First-principles data

LiCuInAlS4 in I-4 by r²SCAN+SOC => hole mass (harmonic mean over directions) 1.235 m_e
Ga2Al3P3As2 in Imm2 by PBEsol (remark: without LO-TO splitting) => highest zone-center phonon frequency 427 cm-1
trigonal CoBi$_2$O$_6$ in P$\bar{3}$1m by r2SCAN => formation energy -0.9 eV/atom
tetragonal Au$_4$Cu in I4/mmm by r2SCAN => resistivity times mean free path, ρλ (along c) 9.174 10⁻¹⁶ Ω m²
V3Mo in Fm-3m by r2SCAN => phonon-limited resistivity at 300 K 18 μΩ cm
orthorhombic Sr$_2$Ta$_2$O$_7$ in Cmcm, +1.12% [100]/[001] shear strain by r2SCAN (remark: without LO-TO splitting) => highest zone-center phonon frequency 878 cm-1
trigonal ZrSn$_2$S$_2$Se$_4$ in P3m1, uniaxial [0001] strain of -1.2% by r²SCAN+D3(BJ) => volume 25 Å³/atom
orthorhombic CrPtPdCu in F222 by optPBE-vdW => volume 14 Å³/atom
WTi3C4 in I4/mmm by LDA => formation energy -0.8 eV/atom
tetragonal Ru$_3$Co$_2$Al$_5$ in P4/mmm by PBEsol => formation energy -0.6 eV/atom
tetragonal CdHgZn$_2$Se$_4$ in P$\bar{4}$2m by PET-OMAD-S (machine-learned potential) (remark: without LO-TO splitting) => highest zone-center phonon frequency 203 cm-1
hexagonal Ba$_3$SrGa$_4$Si$_4$ in P$\bar{6}$m2 by LDA => density of states within about 0.4 eV of the Fermi level 0.457 states/eV per atom
trigonal Zr$_2$O in P$\bar{3}$m1 by PET-OMAD-S (machine-learned potential) => bulk modulus 160 GPa
tetragonal CdGa$_2$O$_4$ in P$\bar{4}$2m, (001)-plane biaxial strain: +1.2% by HSE06 => calculated band gap 3.1 eV; vs expt.: unstrained CdGa2O4 (Fd-3m): band gap 3.5 eV (powder, diffuse reflectance)
tetragonal Na$_3$LiSe$_2$ in P$\bar{4}$m2 by PBEsol => formation energy -1.1 eV/atom
ZrPt5Sb in P4/mmm by r2SCAN => volume 18 Å³/atom
orthorhombic ZnCd$_3$O$_4$ in Pmmm by PBEsol (remark: without LO-TO splitting) => highest zone-center phonon frequency 464 cm-1
Fe3Cu in P63/mmc by r2SCAN (remark: without LO-TO splitting) => highest zone-center phonon frequency 281 cm-1
tetragonal ZrMg$_2$Ga in I4/mmm by HSE06 => lowest optical phonon at the zone centre (negative if imaginary) 111.4 cm⁻¹
tetragonal BaSrCa$_2$As$_2$O in I4mm, using the BaSrCa$_2$Sb$_2$O cell parameters by MACE-MPA-0 (machine-learned potential) => lowest optical phonon at the zone centre (negative if imaginary) 63.69 cm⁻¹
tetragonal CsSr$_2$F$_5$ in I4/mmm by WC => lowest optical phonon at the zone centre (negative if imaginary) -65.29 cm⁻¹
orthorhombic TaW$_5$ in Cmmm, at p = 1.5 GPa by r2SCAN (remark: without LO-TO splitting) => highest zone-center phonon frequency 223 cm-1
hexagonal Nb$_4$GePN$_2$ in P$\bar{6}$m2 by HSE06 => density of states within about 0.2 eV of the Fermi level 0.398 states/eV per atom
rhombohedral Cd$_4$ZnS$_4$Se in R3m by Stillinger-Weber (force field) (remark: without LO-TO splitting) => highest zone-center phonon frequency 423 cm-1